Calculations on PbHfO2S (P4/mmm) with r²SCAN yield a volume per atom of 17.4 Å³ per atom.
With r²SCAN, we obtain for HfZrO4 (P-4m2) (-1.5% biaxial strain in the (001) plane) a volume per atom of 10.9 Å³ per atom.
Calculations on ordered Sn0.5Si0.5O2 (F-43m) (at 2 GPa) with PBE+D3 yield a volume per atom of 22.3 Å³ per atom.
Calculations on CoFe (P-6m2) with PET-OMAD-S (machine-learned potential) yield a volume per atom of 9.8 Å³ per atom. Experiment gives CoFe (Pm-3m) a volume of 11.66 Å³/atom (diffraction).
Calculations on Nb6InPb (Pm-3) (+3% biaxial strain in the (001) plane) with PBEsol yield a volume per atom of 19.0 Å³ per atom.
With PET-OMAD-S (machine-learned potential), we obtain for nitratine (NaNO3) a volume per atom of 12.5 Å³ per atom. Experimentally, NaNO3 (R-3c) has a volume of 12.69 Å³/atom (diffraction).
With PET-MAD-S 1.6 (machine-learned potential), we obtain for TaVO5 (Pm) a volume per atom of 12.5 Å³ per atom. As measured, TaVO5 (Pnma) has a volume of 16.19 Å³/atom (diffraction).
Calculations on Fe4Co2PtNi (Amm2) (-3.6% uniaxial strain along [100]) with EAM (force field) (remark: doubtful: it relaxed to a cell whose proportions differ from the given one's by over 8%) yield a volume per atom of 11.4 Å³ per atom.
Calculations on Hf5Al2C3 (R-3m) with SevenNet-0 (machine-learned potential) yield a volume per atom of 16.1 Å³ per atom.
With PBE+U, we obtain for PbNiAsO4 (P-1) a volume per atom of 17.6 Å³ per atom.
Calculations on ordered Hf0.5Zr0.5N (P3m1) with PBEsol yield a volume per atom of 11.6 Å³ per atom.
Calculations on PtPdSi (F-43m) (-3% uniaxial strain along [001]) with LDA yield a volume per atom of 14.8 Å³ per atom.